Bi2I4O13 (P212121): calculated and measured properties

Volume
- calculated, PBEsol: 15.43 Å³/atom
- calculated, r2SCAN: 15.92 Å³/atom
- calculated, r²SCAN+D3: 15.56 Å³/atom
- calculated, HSE06: 16.23 Å³/atom
- calculated, rVV10: 16.06 Å³/atom
- calculated, BLYP: 18.09 Å³/atom
- calculated, AM05: 15.99 Å³/atom
- calculated, PBE: 16.84 Å³/atom
- calculated, LDA: 14.54 Å³/atom
- calculated, PBE0: 16.18 Å³/atom
- calculated, SCAN: 15.77 Å³/atom
- calculated, vdW-DF-cx: 15.38 Å³/atom
- calculated, r²SCANh: 15.82 Å³/atom
- calculated, LAK: 16.45 Å³/atom
- expt.: 15.62 Å³/atom (163 K, diffraction)